| Compound | Symmetry | System | Method | Remark | Result | experiment |
|---|---|---|---|---|---|---|
| IrNiCu2Ag3 | Cm | - | HISS | - | calculated Eg 0.00 eV | - |
| MoMnIr2 intermetallic | P4/mmm | V_{Mo}⁰ center, 32-atom cell | BEEF-vdW | doubtful | DOS within ~0.4 eV of EF 0.741 states/eV per atom; spin polarization near the Fermi level -16.97 %; total spin magnetic moment of the cell 12.39 μB; maximum local spin moment 2.333 μB | - |
| trigonal Se | P3121 | Mn substituting for Se, 11.1% Mn | r2SCAN+rVV10 | - | total spin magnetic moment of the cell 3 μB; maximum local spin moment 3.257 μB | - |
| In8Al4P6Sb3As3 | Cm | - | PBEsol | - | energy of mixing ΔE_mix (reference states: In4Al2P3As3 and In4Al2P3Sb3, both in space group P3m1) 3.576 meV per atom | - |
| nickel germanide Ni5Ge | Cmmm | (100) surface plane, 7.1 Å film | r²SCAN | - | mean nearest-neighbour distance 2.404 Å; slab thickness d between the centres of the outermost atoms 5.379 Å; minimum distance between any two atoms 2.371 Å | - |
| β-NiB4O7 | - | - | PBEsol | - | calculated widest band gap in the vicinity of the Fermi level 3.068 eV; calculated energy separation between the highest filled and lowest empty states 0.482 eV | - |
| Pt3Si | C2/m | (010) surface, 11.7 Å film | HSE06 | - | electron work function 5.17 eV | - |
| Mg4GaSn3 intermetallic | P4/mmm | Ga_{Sn}⁰ center (site 1 of 2), 32-atom cell, from the pure elements | PBEsol | - | E_form 0.06 eV | - |
| Ni6GaAl5 intermetallic | Cmmm | - | PBEsol | - | DOS within ~0.4 eV of EF 0.446 states/eV per atom; Hill-averaged shear modulus GH 76.09 GPa; Hill-averaged Young's modulus 199.3 GPa; VRH Poisson's ratio 0.310; isotropic aggregate VP 6.484 km/s; transverse wave speed cT in a polycrystalline solid 3.405 km/s | - |
| Pd6CuZn2 | Fmmm | (100) surface, 6.0 Å film | HSEsol | doubtful: it includes the strain energy of another functional's geometry | specific surface energy 1.67 J m⁻² | - |
| magnesium vanadium chromium oxide Mg6VCrO8 | P4/mmm | Vac_{O}⁰ center (next to 2 Cr and 4 Mg), 32-atom cell, from the pure elements | r²SCAN | - | E_form 5.88 eV | - |
| ordered Zr0.25Ti0.75Pd3 | P4/mmm | V_{Pd}⁰ center (site 3 of 5), 32-atom cell, from the pure elements | PBEsol | - | E_form 2.44 eV | - |
| MgZn3La4Sn4 | C2/m | - | PET-OMat-S (machine-learned potential) | - | volume per atom 27.3 A^3/atom | - |
| titanium platinum selenide TiPtSe4 | - | In_{Ti} center in a sheet, 1 in 6 | vdW-DF3-opt1 | - | electron work function 5.61 eV | - |
| AgCu intermetallic | P4/mmm | (110) surface plane, 8.2 Å film | PBEsol | - | specific surface energy 1.37 J m⁻² | - |
| (100)-oriented ordered In0.4Al0.6P0.4As0.6 surface | Imm2 | 8.1 Å film | TASK | - | ionization energy 5.41 eV | - |
| Hf2PdCu2 intermetallic | P4/mbm | Cd_{Pd} center, 1 in 6 | HSE06 | - | DOS within ~0.4 eV of EF 0.594 states/eV per atom | - |
| La2InGa | P4/mmm | Sn substituting for Ga, 1 in 8 | LDA | - | DOS within ~0.4 eV of EF 0.673 states/eV per atom | - |
| ordered Sn0.4Ge0.3Si0.3 | Cm | Pb_{Ge} center (site 1 of 3), 1 in 9 | r²SCAN | - | DOS within ~0.4 eV of EF 0.121 states/eV per atom | - |
| strontium metatantalate (SrTa2O6) | C2/m | - | PBEsol | - | formation energy from the elements -3.06 eV/atom | - |
| chromium cobalt phosphide CrCoP | Pnma | - | PBEsol | - | unit-cell parameter a 5.618 Å; cell length b 3.484 Å; c lattice constant 6.562 Å; density 7.337 g cm⁻³; mean nearest-neighbour distance 2.218 Å; minimum distance between any two atoms 2.160 Å | a = 5.765, b = 3.552, c = 6.682 Å (cell quoted from ICSD 622489, on the paper's own axes) |
| rubidium aluminum sulfide RbAlS2 | Ama2 | - | r2SCAN+SOC | doubtful: it includes the strain energy of another functional's geometry | formation energy from the elements -1.51 eV/atom | - |
| MgSn2 | R32 | In substituting for Mg, 1 in 8 | HSE06 | doubtful: it includes the strain energy of another functional's geometry | energy of substitution 0.19 eV | - |
| ordered PbS0.25Se0.25Te0.5 | Pmmm | - | HSE06 | - | calculated Eg 0.50 eV | - |
| yttrium platinum zinc silicide Y3PtZn3Si2 | - | (10-10) thin film, about 12 Å thick (on the ordered crystal's own axes) | HSE12 | - | calculated Eg 0.00 eV | - |
| lithium neptunium oxide Li4NpO5 | I4/m | Li_{i}⁰ center, 30-atom cell | r²SCAN | - | calculated energy separation between the highest filled and lowest empty states 0.029 eV | - |
| Ta2Nb5 intermetallic | R-3m | - | HSE06 | - | DOS within ~0.2 eV of EF 1.143 states/eV per atom | - |
| cesium iron gallium fluoride CsFeGaF6 | P312 | - | PBEsol | - | maximum local spin moment 3.529 μB | - |
| Ge11C | C2 | (100) surface, 12.2 Å film | MS0 | - | electron work function 4.44 eV | - |
| magnesium zinc oxide Mg2ZnO3 | P42/mmc | Cd_{Zn} center, 1 in 8 | SCAN0 | - | calculated widest band gap in the vicinity of the Fermi level 4.443 eV; calculated energy separation between the highest filled and lowest empty states 4.443 eV | - |
| Co2Pt2Ni3 intermetallic | I4/mmm | - | EAM (force field) | - | single-crystal elastic constant C44 98.18 GPa; VRH Poisson's ratio 0.363; isotropic aggregate VP 4.326 km/s; transverse wave speed cT in a polycrystalline solid 2.005 km/s; Debye temperature from elastic constants 293.1 K | - |
| L12 Ni3Cr | - | Mo_{Cr} center, 1 in 8 | r²SCAN | - | DOS within ~0.4 eV of EF 1.136 states/eV per atom; spin polarization near the Fermi level 56.75 %; total spin magnetic moment of the cell 17.09 μB; maximum local spin moment 2.772 μB | - |